Computed values

Within GGA-PBE, wurtzite cadmium sulfide is found to have a volume per atom of 26.1 Å³/atom. As measured, it has a volume of 25.12 Å³/atom (diffraction).
Within GGA-PBE, substitutional N on the O site in iridium oxide (IrO2) (space group P42/mnm) (on 1 of 16 sublattice sites) (remark: doubtful: it includes the strain energy of another functional's geometry) is found to have a substitution energy of 1.43 eV.
B1 potassium iodide was studied in HSE06@PBE, where its computed largest gap near EF equals 4.953 eV and its computed HOMO-LUMO energy gap ΔEHL equals 4.953 eV. In the lab, it shows a band gap of 6.07 eV (NaCl structure).
Within GGA-PBEsol, Ta3Ge4Si2(001) (space group C222) (20.0 Å thin film) is found to have a computed electronic band gap of 0.00 eV.